{"formula": "TbBS₃", "sg": "Pna2₁", "xc": "r2SCAN", "remark": "4f levels left out", "computed band gap [eV]": 2.68}
{"formula": "strontium ruthenium silicide Sr₂RuSi", "sg": "P4/nmm", "xc": "r²SCAN+rVV10", "computed band gap [eV]": 0.00}
{"formula": "CaAl₂S₄ (calcium thioaluminate)", "sg": "Fd3̄m", "expt.": "CaAl2S4 (Fddd): optical gap = 4.83 eV (at 13 K, by optical absorption, on a single crystal)", "xc": "HSE06", "computed band gap [eV]": 3.47}
{"formula": "CsCu2AuS2", "sg": "C2/m", "xc": "HSE06", "computed band gap [eV]": 2.31}
{"formula": "neodymium dititanate pyrochlore", "xc": "r2SCAN", "remark": "4f levels left out", "computed band gap [eV]": 3.28}
{"formula": "copper mercury chloride CuHgCl₃", "sg": "C2/c", "xc": "r²SCAN+rVV10", "computed band gap [eV]": 0.22}
{"formula": "KSb(BO₃)₂", "sg": "R3̄", "xc": "HSE06", "computed band gap [eV]": 5.45}
{"formula": "Sr₂SeCl₂", "sg": "P3̄m1", "xc": "r²SCAN+rVV10", "computed band gap [eV]": 3.96}
{"formula": "cesium lithium sulfide CsLiS", "sg": "P4/nmm", "xc": "r²SCAN+rVV10", "computed band gap [eV]": 2.79}
{"formula": "cesium barium rhodium germanide CsBaRh₄Ge₄", "sg": "Cmmm", "xc": "r2SCAN", "computed band gap [eV]": 0.00}
{"formula": "YBS₃", "sg": "Pna2₁", "xc": "HSE06", "computed band gap [eV]": 3.29}
{"formula": "thallium bismuth chloride TlBiCl₆", "sg": "C2/m", "xc": "DD-RSH-CAM with spin-orbit coupling", "computed band gap [eV]": 3.31}
{"formula": "Ca3Mg2Bi2Te2", "sg": "R-3m", "xc": "r2SCAN", "computed band gap [eV]": 1.35}
{"formula": "Rb₃MoO₄(OH)", "sg": "Cc", "xc": "HSE06", "computed band gap [eV]": 4.77}
{"formula": "BaSnPoO₆", "sg": "P312", "xc": "HSE06", "computed band gap [eV]": 3.14}
{"formula": "NaC₂O₂", "sg": "P2₁/c", "xc": "HSE06", "computed band gap [eV]": 4.06}